Computed values

| Crystal | Space group | Case | Theory | Remark | Result | measured |
|---|---|---|---|---|---|---|
| Ta₂TiZrSi₈ | Amm2 | neutral silicon on the tantalum site (Si_Ta), 36 atoms per supercell, pure elements as reference | AM05 | doubtful: it includes the strain energy of another functional's geometry | E_form 2.69 eV | - |
| Cu2GeS3 | Cmc21 | Sn substituting for Ge, 1 in 6 | HSE | - | calculated maximum gap around the Fermi energy 1.516 eV; calculated E_gap (HOMO-LUMO) 1.516 eV | undoped Cu2GeS3 (Cc): band gap 1.59 eV (exciton photoluminescence) |
| VMoWSe₆ | Cm | ultrathin sheet, 1 layer thick | rVV10 | - | largest atomic spin magnetic moment 0.737 μB | - |
| La₂SiGe | P2₁/m | - | PET-MAD-S 1.6 (machine-learned potential) | - | ΔH_mix relative to LaGe (Cmcm) and LaSi (Cmcm) 11.21 meV/atom | - |
| CdClI | P2₁/m | ultrathin sheet, 1 layer thick | HSE06+D3 | - | ⟨dNN⟩ 2.743 angstrom; thickness t measured between outermost atomic centres 3.600 angstrom; a-axis lattice constant 4.119 angstrom; cell parameter along the b axis 6.941 angstrom | - |
| Zn₄SiGe₃O₁₂ | P-1 | - | GGA-PBEsol | - | average distance from Si to its 6 nearest neighbors 1.820 angstrom | - |
| GaAlMn₂Ir₂Fe₂ | P-4m2 | - | HSE | doubtful | ΔH_mix relative to FeIrMnGa (F-43m) and FeIrMnAl (F-43m) -19.03 meV/atom | - |
| MnCaGe₂O₇ | C2 | neutral missing oxygen atom (v_O) (site 2 of 4), simulation box of 33 atoms | PBEsol+U | - | net spin magnetic moment per cell 11 μB; largest atomic spin magnetic moment 3.822 μB | - |
| Rb2HgO2 | I4/mmm | (110) surface, 11.6 Å film | LDA | - | electron affinity χ 2.19 eV | - |
| MgPb2SSe2 | Imm2 | (100) surface, 4.1 Å film | LDA | - | ionisation energy 5.12 eV | - |
| Al₂Ga₂S₂TeSe₃ | P1 | - | HSE | - | calculated bandgap energy 2.96 eV | - |
| IrCa₄O₆ | R-3c | phosphorus on the oxygen site (P_O), 4.17% P doping | r²SCAN+D3(BJ)-ATM | - | calculated maximum gap around the Fermi energy 1.714 eV; calculated E_gap (HOMO-LUMO) 0.025 eV | - |
| WFePd6 | P4/mmm | - | r²SCAN | - | a-axis lattice constant 3.895 angstrom; c-axis length 7.728 angstrom | - |
| purple plague (AuAl₂) | Fm-3m | ruthenium on the gold site (Ru_Au), substituted fraction x = 1/8 | r²SCAN | - | a-axis lattice constant 5.999 angstrom; average distance from the impurity site to the 8 nearest atoms 2.495 angstrom; atomic volume change ΔΩ/Ω0 -0.428 % | - |
| Pt₄Sr₃Ge₂ | C2/m | lanthanum on the strontium site (La_Sr) (12-fold site), substituted fraction x = 1/9 | r²SCAN+SOC | - | density of electronic states g(E) within roughly 0.4 eV on either side of the Fermi level 0.400 states/eV per atom | - |
| Ru₂NbZr | P4/mmm | hafnium on the zirconium site (Hf_Zr), substituted fraction x = 1/8 | GGA-PBEsol | - | density of electronic states g(E) within roughly 0.4 eV on either side of the Fermi level 0.955 states/eV per atom | - |
| ferric arsenate | Pmn2₁ | lead on the iron site (Pb_Fe), substituted fraction x = 1/4 | vdW-DF2 | not the ground state | net spin magnetic moment per cell 14 μB; largest atomic spin magnetic moment 3.820 μB | - |
| In₃ScS₆ | P2₁/m | tin on the scandium site (Sn_Sc), substituted fraction x = 1/4 | r²SCAN | - | substitution energy 4.65 eV | - |
| K2H6SnO6 | R-3 | neutral H vacancy, 60-atom cell | WC | - | net spin magnetic moment per cell 1 μB; largest atomic spin magnetic moment 0.835 μB | - |
| β-molybdenum diboride | - | sulfur on the boron site (S_B) (site 2 of 2), substituted fraction x = 1/16 | r²SCAN | - | a-axis lattice constant 3.048 angstrom; c-axis length 21.11 angstrom; average distance from the impurity site to the 3 nearest atoms 1.893 angstrom; atomic volume change ΔΩ/Ω0 3.489 % | - |
| Pb₅Mg₂S₅Se₂ | Cm | chlorine on the sulfur site (Cl_S) (site 5 of 5), substituted fraction x = 1/15 | optB88-vdW | doubtful: it includes the strain energy of another functional's geometry | substitution energy -0.28 eV | - |
| TaHfS₃Se | Pm | ultrathin sheet, 1 layer thick | TM | doubtful: it includes the strain energy of another functional's geometry | E_f -1.25 eV/atom | - |
| Al₂In₄N₅As | Cm | silicon on the aluminum site (Si_Al) (4-fold site), substituted fraction x = 1/6 | GGA-PBEsol | - | density of electronic states g(E) within roughly 0.4 eV on either side of the Fermi level 0.133 states/eV per atom | - |
| CrZnScO₄ | Imma | neutral chromium on the scandium site (Cr_Sc), simulation box of 28 atoms | GGA-PBEsol | - | net spin magnetic moment per cell 3 μB; largest atomic spin magnetic moment 2.478 μB | - |
| CuHf₄P | P4/mcc | (101) surface, 4.0 Å thick | BEEF-vdW | - | vacuum work function 3.85 eV | - |
| ZnCd₃Se₃Te | R3m | neutral missing tellurium atom (v_Te), simulation box of 32 atoms | sX-LDA | - | calculated maximum gap around the Fermi energy 1.741 eV; calculated E_gap (HOMO-LUMO) 1.741 eV | - |
| Fe8NiGa3 | C2 | far pair | optB88-vdW | - | density of electronic states g(E) within roughly 0.4 eV on either side of the Fermi level 0.749 states/eV per atom; spin polarization around the Fermi energy -32.53 %; net spin magnetic moment per cell 36.44 μB; largest atomic spin magnetic moment 2.288 μB | - |
| Ta₂Hf₃S₂Se₈ | Cm | ultrathin sheet, 1 layer thick | r²SCAN+D3(BJ) | - | vacuum work function 5.32 eV | - |
| Mg₂BaLi₂Si₂ | R-3m | gold on the lithium site (Au_Li), substituted fraction x = 1/14 | HSE | - | density of electronic states g(E) within roughly 0.4 eV on either side of the Fermi level 0.092 states/eV per atom | - |
| A15 GaNb₃ | Pm-3n | - | HSE | - | density of electronic states g(E) within roughly 0.4 eV on either side of the Fermi level 1.009 states/eV per atom | - |
| NiNbGe | I4/mmm | (001) surface, 12.9 Å thick | r²SCAN-L | - | density of electronic states g(E) within roughly 0.2 eV on either side of the Fermi level 0.817 states/eV per atom | - |
| Al₆AgSr | P4/mmm | neutral missing strontium atom (v_Sr), 32 atoms per supercell, pure elements as reference | GGA-PBEsol | - | E_form 2.99 eV | - |